With Boltzmann equation in r2SCAN+rVV10, we obtain for PtTe2Th3 (C2/m) a share of the lattice thermal conductivity that is tunnelling between modes at 300 K by the Boltzmann equation in r2SCAN of 2.73 % and a mean width of the phonons, as a share of their frequency, at 300 K by the Boltzmann equation in r2SCAN of 0.67 %.
With Boltzmann equation in r2SCAN, we obtain for GeMoO4 (I4_1md) a share of the lattice thermal conductivity that is tunnelling between modes at 300 K by the Boltzmann equation in r2SCAN of 2.38 % and a mean width of the phonons, as a share of their frequency, in r2SCAN at 300 K of 1.2 %.
Calculations on AlBCu2Se4 (I-4) with Boltzmann equation in r2SCAN yield a share of the lattice thermal conductivity that is tunnelling between modes at 300 K by the Boltzmann equation in r2SCAN of 2.58 %, a ratio of the best direction's lattice thermal conductivity to the worst's at 300 K by the Boltzmann equation in r2SCAN of 1.10, a lattice thermal conductivity in r2SCAN at 300 K in the worst direction of 4.87 W/(m K), a mean width of the phonons, as a share of their frequency, at 300 K by the Boltzmann equation in r2SCAN of 1.96 % and a mean lattice thermal conductivity at 300 K by the Boltzmann equation in r2SCAN of 5.04 W/(m K).
With Boltzmann equation in r2SCAN+rVV10, we obtain for SeTeZn2 (P-4m2) a share of the lattice thermal conductivity that is tunnelling between modes at 300 K by the Boltzmann equation in r2SCAN of 0.44 %, a ratio of the best direction's lattice thermal conductivity to the worst's at 300 K by the Boltzmann equation in r2SCAN of 1.09, a lattice thermal conductivity in its worst direction at 300 K by the Boltzmann equation in r2SCAN of 12.38 W/(m K), a mean width of the phonons, as a share of their frequency, at 300 K by the Boltzmann equation in r2SCAN of 1.12 %, a mean lattice thermal conductivity at 300 K by the Boltzmann equation in r2SCAN of 13.10 W/(m K) and a mean lattice thermal conductivity in r2SCAN with dispersion forces at 300 K in grains of 20 nm of 3.03 W/(m K).
Calculations on AgInSe4Sn (I-4) with Boltzmann equation in r2SCAN+rVV10 yield a share of the lattice thermal conductivity that is tunnelling between modes at 300 K by the Boltzmann equation in r2SCAN of 3.42 %, a ratio of the best direction's lattice thermal conductivity to the worst's at 300 K by the Boltzmann equation in r2SCAN of 1.36, a lattice thermal conductivity in its worst direction at 300 K by the Boltzmann equation in r2SCAN of 1.59 W/(m K), a mean width of the phonons, as a share of their frequency, at 300 K by the Boltzmann equation in r2SCAN of 2.19 %, a mean lattice thermal conductivity at 300 K by the Boltzmann equation in r2SCAN of 1.78 W/(m K) and a mean lattice thermal conductivity in r2SCAN with dispersion forces at 300 K in grains of 20 nm of 0.644 W/(m K). When AgInSe4Sn (alloy, I-42d) is measured, the thermal conductivity is 0.47 W/(m K) (295 K).
Calculations on calcite-type gallium borate with Boltzmann equation in r2SCAN yield a share of the lattice thermal conductivity that is tunnelling between modes at 300 K by the Boltzmann equation in r2SCAN of 2.10 %, a ratio of the best direction's lattice thermal conductivity to the worst's at 300 K by the Boltzmann equation in r2SCAN of 1.03, a lattice thermal conductivity in its worst direction at 300 K by the Boltzmann equation in r2SCAN of 16.93 W/(m K), a mean width of the phonons, as a share of their frequency, at 300 K by the Boltzmann equation in r2SCAN of 1.09 %, a mean lattice thermal conductivity at 300 K by the Boltzmann equation in r2SCAN of 17.12 W/(m K) and a mean lattice thermal conductivity in r2SCAN at 300 K in grains of 20 nm of 6.82 W/(m K).
With Boltzmann equation in r2SCAN, we obtain for baddeleyite (zirconium dioxide) a share of the lattice thermal conductivity that is tunnelling between modes at 300 K by the Boltzmann equation in r2SCAN of 4.36 %, a ratio of the best direction's lattice thermal conductivity to the worst's at 300 K by the Boltzmann equation in r2SCAN of 1.34, a lattice thermal conductivity in its worst direction at 300 K by the Boltzmann equation in r2SCAN of 8.70 W/(m K), a mean width of the phonons, as a share of their frequency, at 300 K by the Boltzmann equation in r2SCAN of 1.59 %, a mean lattice thermal conductivity at 300 K by the Boltzmann equation in r2SCAN of 10.27 W/(m K) and a mean lattice thermal conductivity in r2SCAN at 300 K in grains of 20 nm of 5.14 W/(m K). When ZrO2 (P21/c) is measured, the thermal conductivity is 7.1 W/(m K) (monoclinic, ceramic, 298 K).
With Boltzmann equation in r2SCAN+rVV10, we obtain for chalcopyrite AgAlSe2 (I-42d) a share of the lattice thermal conductivity that is tunnelling between modes at 300 K by the Boltzmann equation in r2SCAN of 18.98 %, a ratio of the best direction's lattice thermal conductivity to the worst's at 300 K by the Boltzmann equation in r2SCAN of 1.23, a lattice thermal conductivity in its worst direction at 300 K by the Boltzmann equation in r2SCAN of 0.62 W/(m K), a mean width of the phonons, as a share of their frequency, at 300 K by the Boltzmann equation in r2SCAN of 4.81 %, a mean lattice thermal conductivity at 300 K by the Boltzmann equation in r2SCAN of 0.71 W/(m K) and a mean lattice thermal conductivity in r2SCAN with dispersion forces at 300 K in grains of 20 nm of 0.532 W/(m K).
Calculations on wurtzite GaP (P63mc) with Boltzmann equation in r2SCAN+rVV10 yield a share of the lattice thermal conductivity that is tunnelling between modes at 300 K by the Boltzmann equation in r2SCAN of 0.05 %, a ratio of the best direction's lattice thermal conductivity to the worst's at 300 K by the Boltzmann equation in r2SCAN of 1.07, a lattice thermal conductivity in its worst direction at 300 K by the Boltzmann equation in r2SCAN of 107.61 W/(m K), a mean width of the phonons, as a share of their frequency, at 300 K by the Boltzmann equation in r2SCAN of 0.51 %, a mean lattice thermal conductivity at 300 K by the Boltzmann equation in r2SCAN of 112.71 W/(m K) and a mean lattice thermal conductivity in r2SCAN with dispersion forces at 300 K in grains of 20 nm of 8.11 W/(m K). When GaP (cubic, F-43m) is measured, the thermal conductivity is 0.77 W/(cm K) (300 K).
Calculations on GaAl2N3 (Cm) with Boltzmann equation in r2SCAN yield a share of the lattice thermal conductivity that is tunnelling between modes at 300 K by the Boltzmann equation in r2SCAN of 0.10 %, a ratio of the best direction's lattice thermal conductivity to the worst's at 300 K by the Boltzmann equation in r2SCAN of 1.48, a lattice thermal conductivity in its worst direction at 300 K by the Boltzmann equation in r2SCAN of 105.78 W/(m K), a mean width of the phonons, as a share of their frequency, in r2SCAN at 300 K of 0.3 % and a mean lattice thermal conductivity at 300 K by the Boltzmann equation in r2SCAN of 129.26 W/(m K).
With Boltzmann equation in r2SCAN+rVV10, we obtain for Cu2Ga2Se3Te (C2) a share of the lattice thermal conductivity that is tunnelling between modes at 300 K by the Boltzmann equation in r2SCAN of 1.00 %, a ratio of the best direction's lattice thermal conductivity to the worst's at 300 K by the Boltzmann equation in r2SCAN of 1.16, a lattice thermal conductivity in its worst direction at 300 K by the Boltzmann equation in r2SCAN of 7.06 W/(m K), a mean width of the phonons, as a share of their frequency, at 300 K by the Boltzmann equation in r2SCAN of 1.70 % and a mean lattice thermal conductivity at 300 K by the Boltzmann equation in r2SCAN of 7.74 W/(m K).
With Boltzmann equation in r2SCAN, we obtain for GaO6TeY (P-31c) a share of the lattice thermal conductivity that is tunnelling between modes at 300 K by the Boltzmann equation in r2SCAN of 3.71 %, a ratio of the best direction's lattice thermal conductivity to the worst's at 300 K by the Boltzmann equation in r2SCAN of 1.27, a lattice thermal conductivity in its worst direction at 300 K by the Boltzmann equation in r2SCAN of 9.14 W/(m K), a mean width of the phonons, as a share of their frequency, in r2SCAN at 300 K of 1.2 % and a mean lattice thermal conductivity in r2SCAN at 300 K of 10.79 W/(m K).
With Boltzmann equation in r2SCAN, we obtain for Ag2GaInTe4 (I-4) a share of the lattice thermal conductivity that is tunnelling between modes at 300 K by the Boltzmann equation in r2SCAN of 4.45 %, a ratio of the best direction's lattice thermal conductivity to the worst's at 300 K by the Boltzmann equation in r2SCAN of 1.04, a lattice thermal conductivity in its worst direction at 300 K by the Boltzmann equation in r2SCAN of 1.68 W/(m K), a mean width of the phonons, as a share of their frequency, at 300 K by the Boltzmann equation in r2SCAN of 4.00 %, a mean lattice thermal conductivity at 300 K by the Boltzmann equation in r2SCAN of 1.73 W/(m K) and a mean lattice thermal conductivity in r2SCAN at 300 K in grains of 20 nm of 0.548 W/(m K).
Calculations on AgGaMgTe3 (Cm) with Boltzmann equation in r2SCAN+rVV10 yield a share of the lattice thermal conductivity that is tunnelling between modes at 300 K by the Boltzmann equation in r2SCAN of 3.11 %, a ratio of the best direction's lattice thermal conductivity to the worst's at 300 K by the Boltzmann equation in r2SCAN of 1.50, a lattice thermal conductivity in r2SCAN with dispersion forces at 300 K in the worst direction of 1.68 W/(m K), a mean width of the phonons, as a share of their frequency, at 300 K by the Boltzmann equation in r2SCAN of 2.65 % and a mean lattice thermal conductivity at 300 K by the Boltzmann equation in r2SCAN of 1.98 W/(m K).
With Boltzmann equation in r2SCAN+rVV10, we obtain for AgCd2GaTe4 (I-42m) a share of the lattice thermal conductivity that is tunnelling between modes at 300 K by the Boltzmann equation in r2SCAN of 4.37 %, a ratio of the best direction's lattice thermal conductivity to the worst's at 300 K by the Boltzmann equation in r2SCAN of 1.03, a lattice thermal conductivity in its worst direction at 300 K by the Boltzmann equation in r2SCAN of 2.02 W/(m K), a mean width of the phonons, as a share of their frequency, at 300 K by the Boltzmann equation in r2SCAN of 3.02 % and a mean lattice thermal conductivity at 300 K by the Boltzmann equation in r2SCAN of 2.04 W/(m K).
Calculations on GeO8Zr3 (P-43m) with Boltzmann equation in r2SCAN yield a share of the lattice thermal conductivity that is tunnelling between modes at 300 K by the Boltzmann equation in r2SCAN of 5.48 %, a ratio of the best direction's lattice thermal conductivity to the worst's at 300 K by the Boltzmann equation in r2SCAN of 1.00, a lattice thermal conductivity in its worst direction at 300 K by the Boltzmann equation in r2SCAN of 7.65 W/(m K), a mean width of the phonons, as a share of their frequency, at 300 K by the Boltzmann equation in r2SCAN of 1.66 %, a mean lattice thermal conductivity at 300 K by the Boltzmann equation in r2SCAN of 7.65 W/(m K) and a mean lattice thermal conductivity in r2SCAN at 300 K in grains of 20 nm of 3.67 W/(m K).
With Boltzmann equation in r2SCAN, we obtain for Ta3O2 (Aem2) a share of the lattice thermal conductivity that is tunnelling between modes at 300 K by the Boltzmann equation in r2SCAN of 1.20 % and a mean width of the phonons, as a share of their frequency, at 300 K by the Boltzmann equation in r2SCAN of 0.84 %.
Calculations on tilasite (AsCaFMgO4) with Boltzmann equation in r2SCAN yield a share of the lattice thermal conductivity that is tunnelling between modes at 300 K by the Boltzmann equation in r2SCAN of 23.51 %, a ratio of the best direction's lattice thermal conductivity to the worst's at 300 K by the Boltzmann equation in r2SCAN of 1.26, a lattice thermal conductivity in its worst direction at 300 K by the Boltzmann equation in r2SCAN of 2.22 W/(m K), a mean width of the phonons, as a share of their frequency, at 300 K by the Boltzmann equation in r2SCAN of 3.89 % and a mean lattice thermal conductivity in r2SCAN at 300 K of 2.43 W/(m K).
With Boltzmann equation in r2SCAN, we obtain for PZn (Pbca) a share of the lattice thermal conductivity that is tunnelling between modes at 300 K by the Boltzmann equation in r2SCAN of 3.00 %, a ratio of the lattice thermal conductivity in r2SCAN at 300 K in the best direction to that in the worst of 1.32, a lattice thermal conductivity in r2SCAN at 300 K in the worst direction of 4.44 W/(m K), a mean width of the phonons, as a share of their frequency, in r2SCAN at 300 K of 2.3 % and a mean lattice thermal conductivity at 300 K by the Boltzmann equation in r2SCAN of 5.14 W/(m K).
With Boltzmann equation in r2SCAN, we obtain for O6TiZr2 (P4_2/mnm) a share of the lattice thermal conductivity that is tunnelling between modes at 300 K by the Boltzmann equation in r2SCAN of 19.26 %, a ratio of the best direction's lattice thermal conductivity to the worst's at 300 K by the Boltzmann equation in r2SCAN of 1.16, a lattice thermal conductivity in its worst direction at 300 K by the Boltzmann equation in r2SCAN of 4.41 W/(m K), a mean width of the phonons, as a share of their frequency, at 300 K by the Boltzmann equation in r2SCAN of 5.14 %, a mean lattice thermal conductivity at 300 K by the Boltzmann equation in r2SCAN of 4.65 W/(m K) and a mean lattice thermal conductivity in r2SCAN at 300 K in grains of 20 nm of 3.23 W/(m K).
Calculations on HgBeSe2 (I-42d) with Boltzmann equation in r2SCAN yield a share of the lattice thermal conductivity that is tunnelling between modes at 300 K by the Boltzmann equation in r2SCAN of 8.52 %, a ratio of the lattice thermal conductivity in r2SCAN at 300 K in the best direction to that in the worst of 1.09, a lattice thermal conductivity in r2SCAN at 300 K in the worst direction of 1.39 W/(m K), a mean width of the phonons, as a share of their frequency, in r2SCAN at 300 K of 3.2 % and a mean lattice thermal conductivity at 300 K by the Boltzmann equation in r2SCAN of 1.47 W/(m K).
Calculations on CaLu2O4 (Cmcm) with Boltzmann equation in r2SCAN yield a share of the lattice thermal conductivity that is tunnelling between modes at 300 K by the Boltzmann equation in r2SCAN of 5.20 %, a ratio of the lattice thermal conductivity in r2SCAN at 300 K in the best direction to that in the worst of 1.95, a lattice thermal conductivity in r2SCAN at 300 K in the worst direction of 5.15 W/(m K), a mean width of the phonons, as a share of their frequency, in r2SCAN at 300 K of 2.2 % and a mean lattice thermal conductivity at 300 K by the Boltzmann equation in r2SCAN of 6.95 W/(m K).
With Boltzmann equation in r2SCAN+rVV10, we obtain for beryllium diphosphide (BeP2) (C2/c) a share of the lattice thermal conductivity that is tunnelling between modes at 300 K by the Boltzmann equation in r2SCAN of 0.29 %, a ratio of the best direction's lattice thermal conductivity to the worst's at 300 K by the Boltzmann equation in r2SCAN of 1.20, a lattice thermal conductivity in its worst direction at 300 K by the Boltzmann equation in r2SCAN of 78.30 W/(m K), a mean width of the phonons, as a share of their frequency, at 300 K by the Boltzmann equation in r2SCAN of 0.22 % and a mean lattice thermal conductivity at 300 K by the Boltzmann equation in r2SCAN of 88.14 W/(m K).
Calculations on CdCu2SSnTe3 (Cm) with Boltzmann equation in r2SCAN+rVV10 yield a share of the lattice thermal conductivity that is tunnelling between modes at 300 K by the Boltzmann equation in r2SCAN of 1.81 %, a ratio of the best direction's lattice thermal conductivity to the worst's at 300 K by the Boltzmann equation in r2SCAN of 1.33, a lattice thermal conductivity in its worst direction at 300 K by the Boltzmann equation in r2SCAN of 3.29 W/(m K), a mean width of the phonons, as a share of their frequency, in r2SCAN with dispersion forces at 300 K of 2.1 % and a mean lattice thermal conductivity at 300 K by the Boltzmann equation in r2SCAN of 3.92 W/(m K).
Calculations on GeIn4S4 (Pa-3) with Boltzmann equation in r2SCAN yield a share of the lattice thermal conductivity that is tunnelling between modes at 300 K by the Boltzmann equation in r2SCAN of 4.68 %, a ratio of the best direction's lattice thermal conductivity to the worst's at 300 K by the Boltzmann equation in r2SCAN of 1.00, a lattice thermal conductivity in its worst direction at 300 K by the Boltzmann equation in r2SCAN of 4.22 W/(m K), a mean width of the phonons, as a share of their frequency, at 300 K by the Boltzmann equation in r2SCAN of 1.08 % and a mean lattice thermal conductivity in r2SCAN at 300 K of 4.22 W/(m K).
Calculations on Ca2Ge2O10TiZr (P-1) with Boltzmann equation in r2SCAN yield a share of the lattice thermal conductivity that is tunnelling between modes at 300 K by the Boltzmann equation in r2SCAN of 19.19 %, a ratio of the best direction's lattice thermal conductivity to the worst's at 300 K by the Boltzmann equation in r2SCAN of 1.51, a lattice thermal conductivity in r2SCAN at 300 K in the worst direction of 2.48 W/(m K), a mean width of the phonons, as a share of their frequency, at 300 K by the Boltzmann equation in r2SCAN of 3.19 % and a mean lattice thermal conductivity at 300 K by the Boltzmann equation in r2SCAN of 3.20 W/(m K).
Calculations on Al2O7Si2 (P2_1/c) with Boltzmann equation in r2SCAN yield a share of the lattice thermal conductivity that is tunnelling between modes at 300 K by the Boltzmann equation in r2SCAN of 2.73 %, a ratio of the best direction's lattice thermal conductivity to the worst's at 300 K by the Boltzmann equation in r2SCAN of 1.27, a lattice thermal conductivity in its worst direction at 300 K by the Boltzmann equation in r2SCAN of 16.82 W/(m K), a mean width of the phonons, as a share of their frequency, at 300 K by the Boltzmann equation in r2SCAN of 0.97 %, a mean lattice thermal conductivity at 300 K by the Boltzmann equation in r2SCAN of 18.98 W/(m K) and a mean lattice thermal conductivity in r2SCAN at 300 K in grains of 20 nm of 5.68 W/(m K).
Calculations on InS6Sc3 (R3) with Boltzmann equation in r2SCAN yield a share of the lattice thermal conductivity that is tunnelling between modes at 300 K by the Boltzmann equation in r2SCAN of 10.02 %, a ratio of the best direction's lattice thermal conductivity to the worst's at 300 K by the Boltzmann equation in r2SCAN of 1.14, a lattice thermal conductivity in its worst direction at 300 K by the Boltzmann equation in r2SCAN of 2.75 W/(m K), a mean width of the phonons, as a share of their frequency, at 300 K by the Boltzmann equation in r2SCAN of 2.32 % and a mean lattice thermal conductivity at 300 K by the Boltzmann equation in r2SCAN of 2.88 W/(m K).
With Boltzmann equation in r2SCAN, we obtain for CuNbO3 (C2/m) a share of the lattice thermal conductivity that is tunnelling between modes at 300 K by the Boltzmann equation in r2SCAN of 28.61 %, a ratio of the best direction's lattice thermal conductivity to the worst's at 300 K by the Boltzmann equation in r2SCAN of 2.20, a lattice thermal conductivity in r2SCAN at 300 K in the worst direction of 1.19 W/(m K), a mean width of the phonons, as a share of their frequency, at 300 K by the Boltzmann equation in r2SCAN of 5.95 % and a mean lattice thermal conductivity at 300 K by the Boltzmann equation in r2SCAN of 1.74 W/(m K).
With Boltzmann equation in r2SCAN, we obtain for FeTi2O5 (Cmcm) a share of the lattice thermal conductivity that is tunnelling between modes at 300 K by the Boltzmann equation in r2SCAN of 9.73 % and a mean width of the phonons, as a share of their frequency, at 300 K by the Boltzmann equation in r2SCAN of 3.40 %.
Calculations on BeCd3S4 (I-42m) with Boltzmann equation in r2SCAN yield a share of the lattice thermal conductivity that is tunnelling between modes at 300 K by the Boltzmann equation in r2SCAN of 1.41 %, a ratio of the best direction's lattice thermal conductivity to the worst's at 300 K by the Boltzmann equation in r2SCAN of 1.14, a lattice thermal conductivity in its worst direction at 300 K by the Boltzmann equation in r2SCAN of 5.90 W/(m K), a mean width of the phonons, as a share of their frequency, in r2SCAN at 300 K of 1.3 % and a mean lattice thermal conductivity in r2SCAN at 300 K of 6.44 W/(m K).
With Boltzmann equation in r2SCAN, we obtain for Mg2VO3 (P-3m1) a share of the lattice thermal conductivity that is tunnelling between modes at 300 K by the Boltzmann equation in r2SCAN of 0.88 % and a mean width of the phonons, as a share of their frequency, at 300 K by the Boltzmann equation in r2SCAN of 0.60 %.